monoclinic Ti2Mo2C3 in C2/m, monoclinic was studied in r2SCAN (remark: without LO-TO splitting), where its highest Γ-point phonon frequency equals 725 cm^-1. cubic Cu2S in Pn-3m, cubic was studied in optB88-vdW (remark: without LO-TO splitting), where its highest Γ-point phonon frequency equals 422 cm^-1. Within HSE06, cubic BaFeO3 (at 3 GPa) (remark: without LO-TO splitting) is found to have a highest Γ-point phonon frequency of 461 cm^-1. rhombohedral Rb2AuH in R-3m, rhombohedral was studied in WC (remark: without LO-TO splitting), where its highest Γ-point phonon frequency equals 536 cm^-1. rhombohedral HgAl4As4Se in R3m, rhombohedral was studied in PET-OMAD-S+D3(BJ) (machine-learned potential) (remark: without LO-TO splitting), where its highest Γ-point phonon frequency equals 393 cm^-1. Within PBEsol, orthorhombic InAl3P3Sb in Pmm2, orthorhombic (+1.5% (001) biaxial strain) (remark: without LO-TO splitting) is found to have a highest Γ-point phonon frequency of 408 cm^-1. orthorhombic NaAu2PSe4 in I222, orthorhombic (at 1.5 GPa) was studied in HSE06 (remark: without LO-TO splitting), where its highest Γ-point phonon frequency equals 449 cm^-1. Within r2SCAN, NaZnTeH in R-3m (remark: without LO-TO splitting) is found to have a highest Γ-point phonon frequency of 1681 cm^-1. Within r2SCAN, Na3BiS4 in I-42m (remark: without LO-TO splitting) is found to have a highest Γ-point phonon frequency of 326 cm^-1. Within PET-OMat-S (machine-learned potential), tetragonal MgCu2SnTe4 in I-42m, tetragonal (remark: without LO-TO splitting) is found to have a highest Γ-point phonon frequency of 256 cm^-1. Within HSE12, tetragonal Ba5In in P4/mmm, tetragonal (remark: without LO-TO splitting) is found to have a highest Γ-point phonon frequency of 80 cm^-1. Within PET-OMat-S (machine-learned potential), Ta2FeCoPd4 in Cmmm (remark: without LO-TO splitting) is found to have a highest Γ-point phonon frequency of 237 cm^-1. Within PBEsol, monoclinic BaCaPd in P2_1/m, monoclinic (in the BaCaNi lattice) (remark: without LO-TO splitting) is found to have a highest Γ-point phonon frequency of 187 cm^-1. Within r2SCAN, trigonal ScInWO6 in P-31c, trigonal (remark: without LO-TO splitting) is found to have a highest Γ-point phonon frequency of 814 cm^-1. Within SevenNet-l3i5 (machine-learned potential), rhombohedral B2NP in R3m, rhombohedral (remark: without LO-TO splitting) is found to have a highest Γ-point phonon frequency of 1047 cm^-1. ε-InSe in P-6m2 was studied in MACE-MPA-0+D3(BJ) (machine-learned potential) (remark: without LO-TO splitting), where its highest Γ-point phonon frequency equals 223 cm^-1. Experiment gives it a highest zone-centre phonon of 226 cm⁻¹ (Raman scattering). Within PBEsol, cubic Ti3Sn in Pm-3n, cubic (remark: without LO-TO splitting) is found to have a highest Γ-point phonon frequency of 315 cm^-1. tetrataenite (NiFe) (applied [001]–[100] shear of +2.4%) was studied in HISS (remark: doubtful: it relaxed to a cell whose proportions differ from the given one's by over 8%; without LO-TO splitting), where its highest Γ-point phonon frequency equals 284 cm^-1. Within PET-MAD-S 1.6 (machine-learned potential), InGaAl3Sb5 in R3m (remark: without LO-TO splitting) is found to have a highest Γ-point phonon frequency of 319 cm^-1. Within PBEsol, hexagonal Nb4InGeN2 in P-6m2, hexagonal (remark: without LO-TO splitting) is found to have a highest Γ-point phonon frequency of 555 cm^-1. orthorhombic Hf2ZrN in Cmmm, orthorhombic was studied in HISS (remark: without LO-TO splitting), where its highest Γ-point phonon frequency equals 642 cm^-1. Within HSE06, cubic V2MoCr in F-43m, cubic (+3% biaxial strain in (001), no Poisson relaxation) (remark: without LO-TO splitting) is found to have a highest Γ-point phonon frequency of 299 cm^-1. rhombohedral YIn3GaN5 in R3m, rhombohedral was studied in PET-OMAD-S (machine-learned potential) (remark: without LO-TO splitting), where its highest Γ-point phonon frequency equals 638 cm^-1. TiAu4 in I4/m (-0.75% uniaxial strain along [100]) was studied in EAM (force field) (remark: without LO-TO splitting), where its highest Γ-point phonon frequency equals 189 cm^-1. Within PET-OMat-S (machine-learned potential), TaRu5 in Cmmm (on the lattice of TaNi5) (remark: without LO-TO splitting) is found to have a highest Γ-point phonon frequency of 331 cm^-1. monoclinic Pb2ZnSe3 in Cc, monoclinic was studied in HSE06 (remark: without LO-TO splitting), where its highest Γ-point phonon frequency equals 202 cm^-1. rhombohedral B2AsSb in R3m, rhombohedral was studied in PBEsol (remark: without LO-TO splitting), where its highest Γ-point phonon frequency equals 674 cm^-1. tetragonal Fr2KBiH2F4 in I4/mmm, tetragonal was studied in r²SCAN+D4 (remark: without LO-TO splitting), where its highest Γ-point phonon frequency equals 1276 cm^-1. Within HSE06, MgAs2O6 in P-31m (-0.8% uniaxial strain along [11-20]) (remark: without LO-TO splitting) is found to have a highest Γ-point phonon frequency of 775 cm^-1. cubic W3Sn in Pm-3n, cubic was studied in PBEsol (remark: without LO-TO splitting), where its highest Γ-point phonon frequency equals 221 cm^-1. ZrTa2Nb2 in C2/m was studied in PBEsol (remark: without LO-TO splitting), where its highest Γ-point phonon frequency equals 153 cm^-1. Within EAM (force field), tetragonal FeCo2Pt in P4/mmm, tetragonal (remark: without LO-TO splitting) is found to have a highest Γ-point phonon frequency of 274 cm^-1.